Simulation summary

formula; space group; experimental value; method; result
Sc₂AgGa₉; No. 123; -; r²SCAN; "principal component of the electric field gradient at the scandium site -0.17 ×10²¹ V/m²; Sc-site field-gradient asymmetry parameter 0.00; magnitude of the Sc quadrupole coupling constant 0.918 MHz; highest Sc NQR frequency 0.197 MHz; principal component of the electric field gradient at the silver site 1.40 ×10²¹ V/m²; Ag-site field-gradient asymmetry parameter 0.00"
hexagonal Pd₂Si; -; density 9.589 g/cm³ (Fe2P type, X-ray density); r²SCAN; "elastic shear modulus 52.8 GPa; Young's modulus of elasticity 145 GPa; ν 0.37; crystallographic density Dx 9.45 g/cm^3; modulus of hydrostatic compression 190 GPa; universal elastic anisotropy index 1.9"
BaCu4Sb2; R-3m; -; r²SCAN; E_f -0.30 eV atom⁻¹
cubic Sr₂CrSbO₆; -; -; r2SCAN+U shifted to the HSE06 gap; "photon energy at which the direct absorption coefficient reaches 10 μm⁻¹ 5.61 eV; α_dir(589 nm) 0.00 per μm; ideal solar cell efficiency for a 0.5 μm thick absorber with direct absorption only 0.0 %"
Sr₂Ru₅B₄; No. 69; -; r²SCAN; E_f -0.27 eV atom⁻¹
AgAuF₄; No. 15; -; r2SCAN+rVV10; "average partial charge on silver by Bader partitioning 0.84 e; average partial charge on gold by Bader partitioning 1.51 e; average partial charge on fluorine by Bader partitioning -0.59 e"
MnIn2Cr2S6; C2/m; -; r²SCAN; "fractional change in magnetic moment per fractional change in volume 0.21; modulus of hydrostatic compression 68.9 GPa"
CsKTl2Cl8; I-4; -; HSE06; "computed minimum vertical gap between the valence and conduction bands 3.79 eV; computed electronic band gap Eg with SOC included 3.77 eV; computed direct band gap with SOC 3.77 eV"
MnRuP; No. 189; -; r²SCAN; "imaginary dielectric function ε2 (interband only) at 0.5 eV 11; imaginary dielectric function ε2 (interband only) at 0.75 eV 30; imaginary dielectric function ε2 (interband only) at 1 eV 23; imaginary dielectric function ε2 (interband only) at 1.25 eV 19; imaginary dielectric function ε2 (interband only) at 1.5 eV 18; imaginary dielectric function ε2 (interband only) at 2 eV 21"
La2RhAl3; P63/mmc; -; r²SCAN; ρλ figure of merit along the worst transport axis 23.3 ×10⁻¹⁶ Ω m²
KMnThSe₄; No. 11; -; r2SCAN+rVV10; "energy above the hull (EAH) 77 meV per atom; cohesion energy 4.52 eV atom⁻¹; crystallographic density Dx 5.56 g/cm^3; formation energy with SOC -1.445 eV atom⁻¹"
C₃H₃NOS₂; No. 14; -; r2SCAN+rVV10; "band gap pressure coefficient -162 meV/GPa; computed volumetric deformation potential of the energy gap 2.10 eV; computed dE_g^dir/d ln V 2.10 eV; modulus of hydrostatic compression 12.9 GPa"
V2RhPt9; P4/mmm; -; r²SCAN; "stiffness matrix element C11 358 GPa; stiffness matrix element C12 204 GPa; stiffness matrix element C13 199 GPa; stiffness matrix element C33 362 GPa; stiffness matrix element C44 124 GPa; stiffness matrix element C66 139 GPa"
Pa2O2Se2S; R-3m; -; r2SCAN+rVV10; "electron effective mass for density of states calculations 1.1 m0; Nc at 300 K 3e+19 cm^-3; CB1–CB2 separation 0.46 eV; hole effective mass 0.84 m0; mh* (DOS) 1.6 m0; effective density of states in the valence band at 300 K 5.2e+19 cm^-3"
YTaON₂; No. 1; YTaON2 (alloy, Pnma): band gap 2.1 eV (diffuse reflectance); r²SCAN; band gap Eg neglecting spin-orbit coupling (r2SCAN) 2.20 eV
MgTiIr2; P4/mmm; -; r²SCAN; "imaginary dielectric function ε2 (interband only) at 0.5 eV 47; imaginary dielectric function ε2 (interband only) at 0.75 eV 42; imaginary dielectric function ε2 (interband only) at 1 eV 35; imaginary dielectric function ε2 (interband only) at 1.25 eV 30; imaginary dielectric function ε2 (interband only) at 1.5 eV 30; imaginary dielectric function ε2 (interband only) at 2 eV 31"
W2CrRh9; P4/mmm; -; r²SCAN; computed electronic band gap Eg with SOC included 0.00 eV
Ba₂CaAmO₆; No. 14; -; r²SCAN; "magnitude of the Ca quadrupole coupling constant 0.722 MHz; highest Ca NQR frequency 0.140 MHz"
Cs2KTaPo4; I-42m; -; HSE06; computed energy gap 1.76 eV
B2 BaS; -; "BaS (Fm-3m): refractive index 2.155 (at 589 nm, 298 K); BaS (rock-salt, Fm-3m): electronic permittivity 4.64"; r2SCAN+rVV10 shifted to the HSE06 gap; "RI (long-wavelength limit) 2.34; ion-clamped dielectric constant 5.45; index of refraction at 589 nm 2.49; photon energy at which the direct absorption coefficient reaches 1 μm⁻¹ 2.52 eV; computed E_onset − Eg 0.08 eV; photon energy at which the direct absorption coefficient reaches 10 μm⁻¹ 3.71 eV"
Tb₂Te₃; No. 70; -; r2SCAN+rVV10; "hole effective mass along the b axis 0.47 m0; hole effective mass along the a axis 0.48 m0; c-axis hole effective mass 0.49 m0"
OsGa₂; No. 70; -; r²SCAN; conduction-band effective mass 1.30 m0
MnPO₄; No. 62; -; r2SCAN+U; "effective density of states in the valence band at 300 K 1.9e+20 cm^-3; spacing between the uppermost valence band and the next one of like spin 0.00 eV; separation of the valence-band edges of the two spin channels 0.86 eV"
BaCuPS₄; No. 82; -; r2SCAN+rVV10; conduction-band effective mass 2.00 m0
RbNaAu2Se2; Amm2; -; r2SCAN+rVV10; "electron occupation of the 4p subshell per rubidium atom 6.0; VBM-referenced center of mass of the occupied Rb 4p partial DOS -10.78 eV; electron occupation of the 5d subshell per gold atom 9.6; VBM-referenced center of mass of the occupied Au 5d partial DOS -3.41 eV; electron occupation of the 4p subshell per selenium atom 4.9; VBM-referenced center of mass of the occupied Se 4p partial DOS -2.38 eV"
LaNi₆Zn₆; No. 71; -; r²SCAN; E_f -0.25 eV atom⁻¹
C₁₇H₁₇N₃O₂S; No. 4; -; r2SCAN+rVV10; "conduction-band effective mass along b 9.7 m0; me* at 15° from [101] 27 m0"
La₂Ni₃AlSi₄; No. 115; -; r²SCAN; density of states at the Fermi level 0.39 per eV per atom
Pd8AgBi2; Immm; -; r²SCAN; DOS at EF with SOC 0.43 per eV per atom
V2RhAl2; I4/mmm; -; r²SCAN; "principal component of the electric field gradient at the aluminum site -1.41 ×10²¹ V/m²; Al-site field-gradient asymmetry parameter 0.00; magnitude of the Al quadrupole coupling constant 5.01 MHz; highest Al NQR frequency 1.50 MHz"
Sr₄SnSe₅; No. 79; -; r2SCAN+rVV10; "K/μ 1.62; longitudinal acoustic velocity 4.14 km s⁻¹; shear sound velocity 2.41 km s⁻¹; average sound velocity 2.67 km s⁻¹; Debye temperature 256 K; lower limit of lattice thermal conductivity 0.52 W m⁻¹ K⁻¹"
HfTiNbAu; No. 99; -; r²SCAN; "imaginary dielectric function ε2 (interband only) at 3 eV 14; imaginary dielectric function ε2 (interband only) at 5 eV 8.4"